Simulation summary

Within PBE, CaPd5 (No. 191) (-1.6% equibiaxial strain in (0001)) is found to have a volume of 18.3 A^3/atom. Experiment gives unstrained CaPd5 (P6/mmm) a volume of 16.15 Å³/atom (diffraction). Nb2CrSi6 (No. 21) was studied in PET-OMat-S (machine-learned potential), where its bulk modulus equals 177 GPa. Li2AgAl (No. 216) was studied in rev-vdW-DF2, where its electronic density of states near the Fermi level (within about 0.2 eV) equals 0.327 states/eV per atom and its average Fermi velocity equals 9.900 10⁵ m/s. CdSnO2 (No. 107) was studied in HSE06@PBE, where its calculated band gap equals 1.21 eV. Cd2BeS3 (No. 156) was studied in WC, where its calculated lowest direct bandgap equals 1.468 eV. antimony trisulfide (No. 166) (-1.2% equibiaxial strain in (0001)) was studied in r²SCAN+D3(BJ), where its volume equals 23.9 A^3/atom. In experiments on unstrained Sb2S3 (Pnma), the volume is 24.25 Å³/atom (diffraction). Ga3Al2N5 (Imm2) was studied in HSE06@PBE, where its calculated lowest direct bandgap equals 3.923 eV. When Al0.4Ga0.6N (alloy, wurtzite, P63mc) is measured, the band gap is 4.22 eV (film, 295 K, optical transmission). Within PBE, ordered Hf0.75Ti0.25N (No. 166) (+2.4% equibiaxial strain in (10-10)) is found to have a cell parameter a of 3.151 Å, a c-axis length of 31.62 Å, a theoretical density of 11.49 g cm⁻³, a mean NN distance of 2.230 Å, a shortest bond length from Hf to its first coordination sphere of 2.230 Å and a longest Hf–X distance (X = first-shell neighbor) of 2.297 Å. CaCdZn2O4 (No. 38) (under biaxial strain of +3% in the (010) plane, other dimensions fixed) was studied in vdW-DF-C09, where its hole effective mass (harmonic mean over directions) equals 0.553 m_e, its energy difference ΔE with respect to the unstrained lattice equals 22.39 meV/atom and its mean biaxial stress (tension positive) equals 7.725 GPa. ordered Ga0.25Al0.75Sb (No. 25) was studied in PET-MAD-S 1.6 (machine-learned potential), where its volume equals 28.0 A^3/atom. Within MACE-MPA-0+D3(BJ) (machine-learned potential), ordered In0.5Ga0.5Sb (No. 156) is found to have a volume of 31.7 A^3/atom. A freestanding sheet of ordered W0.5Mo0.5S2 (biaxially strained in plane by +4%) was studied in PET-OMat-S (machine-learned potential), where its lowest zone-centre optic mode frequency (negative when imaginary) equals 133.6 cm⁻¹. Within LDA, GaAl2N3 (No. 71) (-0.8% [100] uniaxial strain) is found to have a calculated band gap of 2.51 eV. When GaAl2N3 (alloy, P63mc) is measured, the band gap is 4.87 eV (film, optical transmittance and reflectance). Within PBEsol, rhombohedral germanium telluride (under biaxial strain of +1.6% in the (11-20) plane, other dimensions fixed) is found to have a calculated lowest direct bandgap of 0.632 eV. ordered W0.75Mo0.25Se3 (No. 75) was studied in PBEsol, where its E_form equals -0.08 eV per atom. Within LAK, gold(III) sulfide (No. 43) (remark: doubtful: it includes the strain energy of another functional's geometry) is found to have an E_form of -0.02 eV per atom.